Computed values

With PET-OMAD-S (machine-learned potential), we obtain for Hf$_{3}$SiO$_{8}$ (space group No. 215) an incompressibility of 244 GPa.
With HSE06, we obtain for YSc3In4 (space group I4/mmm) a V/N of 23.4 Å^3/atom.
With PBEsol, we obtain for Lu$_{3}$FeSb (space group No. 221) (remark: without LO-TO splitting) a highest optical phonon frequency at Γ of 185 cm-1.
Calculations on In$_{3}$Ga$_{3}$AlAs$_{7}$ (space group No. 160) with r²SCAN yield a min. optical phonon freq. at Γ (imag. as negative) of 28.91 cm-1.
Calculations on K3InI4 (space group I4/mmm) (+1% uniaxial strain along [100]) with r²SCAN yield a ΔE vs. the undeformed cell of 0.418 meV atom⁻¹ and a stress along the uniaxial loading direction (positive for tension) of 0.295 GPa.
Calculations on KLiS (space group No. 129) with r²SCAN yield a V/N of 21.5 Å^3/atom.
In the lab, ZnTe (P63mc) shows a band gap of 2.3 eV (nanostructure, micro-photoluminescence of single nanowires at room temperature). Calculations on wurtzite ZnTe (space group P63mc) (+4.5% uniaxial strain along [0001]) with DD-RSH-CAM yield a theoretical E$_{g}$ (direct) of 2.094 eV.
Calculations on CaMgTe$_{2}$ (space group No. 166) with PBEsol yield a Debye characteristic temperature from elastic data of 259.0 K.
Calculations on ScZrRuCu (space group No. 99) with r²SCAN yield a room-temperature resistivity of 28.8 μΩ cm.
In experiments on unstrained Ca3WO6 (P21/c), the highest zone-centre phonon is 810 cm⁻¹ (polycrystal, Raman). Calculations on double perovskite tricalcium tungstate (biaxial ε$_{∥}$ = -1.2%, (100) plane) with HSE06 (remark: without LO-TO splitting) yield a highest optical phonon frequency at Γ of 840 cm-1.
Calculations on InGa2AlSb4 (space group P-42m) with PET-MAD-S 1.6 (machine-learned potential) yield a second-order elastic constant C$_{44}$ of 32.11 GPa, a ν$_{VRH}$ of 0.275, an empirical-model Hv of 3.725 GPa, a polycrystalline longitudinal sound velocity of 3.900 km s⁻¹, a polycrystalline transverse sound velocity of 2.174 km s⁻¹ and a Debye characteristic temperature from elastic data of 230.5 K.
Calculations on YSc$_{5}$WO$_{12}$ (space group No. 1) (biaxial ε$_{∥}$ = +2%, (001) plane) with HSE06 yield a theoretical E$_{g}$ (direct) of 4.748 eV.
With HSE06, we obtain for SrHgSi (space group No. 194) a min. optical phonon freq. at Γ (imag. as negative) of 53.61 cm-1.
With r²SCAN, we obtain for AgInSn (space group No. 46) (remark: doubtful: the k-mesh, or the interpolation on it, may be too coarse) a maximum zone-centre phonon frequency ω$_{max}$ of the modelled cell of 157.2 cm-1.
Calculations on K2Li2SnSe4 (space group C2/m) with HSE06 yield a min. optical phonon freq. at Γ (imag. as negative) of 65.95 cm-1.
With HSE06, we obtain for La6IrO12 (space group R-3) (+0.8% uniaxial strain along [0001]) a V/N of 16.0 Å^3/atom.
With PBEsol, we obtain for SrLi$_{2}$O$_{2}$ (space group No. 141) an incompressibility of 71 GPa.
Calculations on In3GaAl2As6 (space group Pmm2) with PBEsol yield a formation energy of -0.28 eV/atom.
Calculations on YZrInAl (space group No. 99) with PBEsol (remark: doubtful: the cell is unstable against strain in DFT) yield a second-order elastic constant C$_{11}$ of 59.52 GPa, a second-order elastic constant C$_{12}$ of 117.6 GPa, a second-order elastic constant C$_{13}$ of 67.63 GPa, a second-order elastic constant C$_{33}$ of 105.8 GPa and a second-order elastic constant C$_{44}$ of 49.53 GPa.
In experiments on NbB (Cmcm), the volume is 11.39 Å³/atom (diffraction). With r²SCAN, we obtain for CrB-type niobium monoboride a V/N of 11.4 Å^3/atom.
With r²SCAN, we obtain for BeZn$_{7}$S$_{5}$Se$_{3}$ (space group No. 156) a formation energy of -0.94 eV/atom.
Calculations on ScAuO2 (space group R-3m) with PBEsol (remark: doubtful: two programs disagree under PBEsol) yield an effective mass of electrons of 0.62 m_e.
With HSE06, we obtain for Fe$_{7}$Al$_{2}$ (space group No. 164) (biaxial ε$_{∥}$ = +2.4%, (0001) plane) a N(E) within ~0.2 eV of E$_{F}$ of 0.352 states/eV per atom, a spin polarization near the Fermi level of -31.99 %, a maximum atom-resolved spin moment of 3.099 μB, a ΔE vs. the undeformed cell of 15.27 meV atom⁻¹ and a half-trace of the in-plane stress tensor (compression negative) of 7.598 GPa.
Calculations on RhSn (space group No. 194) with optB88-vdW yield a N(E) within ~0.2 eV of E$_{F}$ of 0.388 states/eV per atom.